- Ca3ZnO4 (Pm): DFT (PBEsol) static dielectric constant 12
- tetragonal YTiSi (P4/nmm): r2SCAN+rVV10 volume 20 Å³ per atom
- InAl3As4 (P3m1): DFT (PBEsol) volume 24 Å³ per atom
- monoclinic Zn₂ZrO₄ (C2/m): DFT (PBEsol) electron effective mass 0.37 electron masses
- hexagonal YNb₂B₆ (P6/mmm): DFT (PBEsol) formation energy -0.8 eV per atom
- rhombohedral Ga₅Al₂PAs₆ (R3m): DFT-LDA electron effective mass 0.05 electron masses
- orthorhombic Rb₂InGaH₄ (Amm2): r2SCAN+D4 (remark: doubtful: it includes the strain energy of another functional's geometry) formation energy -0.3 eV per atom
- orthorhombic Mo₂NiRh (Cmmm): DFT (PBEsol) formation energy -0.1 eV per atom
- tetragonal LaAg₂GeSi (I4mm), +2.4% biaxial strain parallel to (001), zero out-of-plane strain: HSE06 hybrid DFT (remark: without LO-TO splitting) highest zone-center phonon 339 cm⁻¹
- tetragonal YScSb (P4/nmm): r2SCAN meta-GGA volume 26 Å³ per atom
- orthorhombic distrontium cuprate (Sr₂CuO₃) (Immm), +2% [001] uniaxial strain: DFT (PBEsol) volume 14 Å³ per atom; vs experiment: unstrained Sr2CuO3 (Immm): volume = 14.54 Å³/atom (diffraction)
- orthorhombic NbVN₂ (Pmm2), superlattice with a 1 + 1 repeat: DFT (PBEsol) mean distance from V to its 6 nearest neighbours 2.106 Å
- tetragonal YRu₂P₂ (I4/mmm): r2SCAN meta-GGA formation energy -1.1 eV per atom
- In4AlN5 (Imm2), +2.4% uniaxial strain along [010]: r2SCAN meta-GGA volume 15 Å³ per atom
- trigonal Ge₃S₄Te₂ (P3m1): rVV10 computed band gap 0.0 eV
- BiTaO4 (Cm): r2SCAN meta-GGA static dielectric constant 19; vs experiment: BiTaO4 (phase not stated): static permittivity = 43.5 (ceramic, microwave frequency)
- cubic Cs₂NaAlBr₆ (Fm3̄m): DFT (PBEsol) computed smallest direct gap 2.611 eV
- Cu2SnSb (R-3m), on the lattice of Au2SnSb: MACE-MPA-0 (machine-learned potential) lowest optical phonon at the zone centre (negative if imaginary) 28.29 cm⁻¹
- orthorhombic barium aluminate (BaAl₂O₄) (Ama2), biaxially strained by -1% in the (001) plane: MACE-MPA-0 (machine-learned potential) volume 15 Å³ per atom; vs experiment: unstrained BaAl2O4 (P6322): volume = 14.82 Å³/atom (diffraction)
- tetragonal MgCd₂S₃ (I4̄m2): DFT (PBEsol) bulk modulus 60 GPa
- cubic Ca₃PBr₃ (Pm3̄m): r2SCAN meta-GGA hole mass (harmonic mean over directions) 0.452 m_e
- tetragonal silver aluminum telluride (AgAlTe₂) (P4̄m2): PET-OMAD-S (machine-learned potential) volume 30 Å³ per atom; vs experiment: AgAlTe2 (I-42d): volume = 29.31 Å³/atom (diffraction)
- trigonal TeAsF (P3m1): HSE06+D3 computed band gap 2.0 eV
- rhombohedral GaAsO₃ (R3m): r2SCAN+D3(BJ)-ATM formation energy -1.6 eV per atom